crystal & symmetry & case & expt. & functional & remark & result \\
\hline
MgAg$_{2}$Zn & P4/mmm & - & - & r2SCAN+SOC & - & density of electronic states g(E) within roughly 0.2 eV on either side of the Fermi level 0.250 states/eV per atom \\
Pb$_{2}$AsI & R3m & lattice fixed to that of Ca$_{2}$AsI & - & HSE06 & - & density of electronic states g(E) within roughly 0.2 eV on either side of the Fermi level 0.022 states/eV per atom \\
K2TaBiO6 & Fm-3m & - & - & MACE-MPA-0 (machine-learned potential) & without LO-TO splitting & highest Γ-point phonon frequency 753 cm-1 \\
Ag$_{8}$Al & I4/mmm & biaxially strained by +1.5% in the (110) plane & - & HISS & - & calculated band-gap energy 0.00 eV \\
HfZrTi$_{2}$N$_{4}$ & Pmm2 & - & - & r2SCAN+D3(BJ)+SOC & - & density of electronic states g(E) within roughly 0.2 eV on either side of the Fermi level 0.277 states/eV per atom \\
SiGe$_{3}$ & R3m & (0001)-plane biaxial strain: +3%, cell clamped out of plane & - & GFN1-xTB (tight binding) & - & ΔE vs. the undeformed cell 20.59 meV per atom; mean in-plane stress (negative in compression) 4.204 GPa \\
CaCoPH & R$\bar{3}$m & - & - & PBEsol & - & lowest zone-center optical phonon frequency (negative if imaginary) 98.12 cm-1 \\
TaW$_{2}$Nb$_{2}$ & I4/mmm & - & - & r2SCAN & - & formation energy from the elements -0.06 eV/atom \\
antifluorite Li$_{2}$S & - & - & volume 15.62 Å³/atom (diffraction) & LDA & - & mean atomic volume 14.4 Å³/atom \\
TiV$_{4}$W & F$\bar{4}$3m & biaxially strained by -2% in the (001) plane & - & SevenNet-l3i5 (machine-learned potential) & - & mean atomic volume 14.5 Å³/atom \\
AuAg$_{3}$In$_{2}$ & Pm & - & - & HSE06 & - & density of electronic states g(E) within roughly 0.2 eV on either side of the Fermi level 0.205 states/eV per atom \\
Y3Pt2Zn & P4/mmm & - & - & MACE-MPA-0 (machine-learned potential) & - & incompressibility 82 GPa \\
NbV$_{3}$Ni$_{8}$ & Immm & - & - & MS-PBEl & - & mean atomic volume 11.7 Å³/atom \\
YTi$_{2}$N$_{3}$ & I4/mmm & at p = 4.5 GPa & - & HSE06 & - & mean atomic volume 10.9 Å³/atom \\
HfMn$_{2}$S$_{6}$ & P$\bar{3}$m1 & - & - & LDA & - & magnetic moment per atom 0.65 μB/atom \\
CsRbTeF$_{6}$ & P3 & biaxially strained by -0.5% in the (0001) plane & - & LDA & - & calculated band-gap energy 4.10 eV \\